Computed values

Formula  Symmetry  System  Method  Remark  Result  measured
monoclinic BeGa₂O₄  P2₁/m, #11  under biaxial strain of +2.4% in the (001) plane  GGA-PBE  -  lowest optical phonon at the zone centre (negative if imaginary) 78.87 cm⁻¹  -
anhydrite (CaSO4)  Cmcm  -2.4% biaxial strain in the (001) plane  GGA-PBEsol  without LO-TO splitting  highest zone-center phonon frequency 1124 cm⁻¹  unstrained CaSO4 (Cmcm): highest zone-centre phonon 1160 cm⁻¹ (Raman)
monoclinic HfZr₂TiSi₄  Pm, #6  -  LAK  doubtful: the average over energy may be far from the value at the Fermi level itself, and can even change the other way  density of states within about 0.4 eV of the Fermi level 0.300 states/eV per atom  -
trigonal Ga₃Sb₂As  P3m1, #156  under biaxial strain of +1.5% in the (0001) plane  GGA-PBEsol  -  volume 27.3 Å³ per atom  -
orthorhombic Ga₂AsSb  Pmm2, #25  under biaxial strain of -2% in the (001) plane  CHGNet 0.3.0 (machine-learned potential)  -  energy relative to the unstrained cell 1.707 meV/atom; mean in-plane stress, positive in tension -0.481 GPa  -
trigonal AlBP₂  P3m1, #156  under biaxial strain of -2% in the (0001) plane  GGA-PBEsol  -  energy relative to the unstrained cell 9.781 meV/atom; mean in-plane stress, positive in tension -5.084 GPa  -
TiCo6Ge3Si3  P3m1  -  GGA-PBE  -  lattice constant a 4.954 Å; lattice constant c 7.570 Å; density 7.261 g/cm³; mean distance to the nearest neighbour 2.391 Å  -
orthorhombic InAl₃Sb₄  Amm2, #38  lattice parameters set to GaAl₃Sb₄ values  GGA-PBEsol  without LO-TO splitting  highest zone-center phonon frequency 339 cm⁻¹  -
WMoSeTe3  P3m1  -  GW (G₀W₀@PBE)  -  calculated band gap 0.98 eV  -
Ta2WMo2  I4mm  +1.5% biaxial strain in the (001) plane, other dimensions held  r²SCAN  -  calculated band gap 0.00 eV  -
rock salt niobium nitride  -  -  GGA-PBEsol  -  density of states within about 0.2 eV of the Fermi level 0.475 states/eV per atom; shear modulus (Hill average) 149.3 GPa; Young's modulus (Hill average) 390.0 GPa; elastic constant C11 728.6 GPa; elastic constant C12 139.5 GPa; elastic constant C44 91.19 GPa  shear modulus 165 GPa (Voigt average of elastic constants measured by neutron scattering), Young's modulus 360 GPa (cubic, 298 K), C11 608 GPa (295 K, neutron scattering), C12 134 GPa (295 K, neutron scattering), C44 117 GPa (295 K, neutron scattering)
orthorhombic SnPbGe₂  Pmm2, #25  -  GGA-PBEsol  -  density of states within about 0.2 eV of the Fermi level 0.192 states/eV per atom; mean Fermi velocity 5.676 10⁵ m/s  -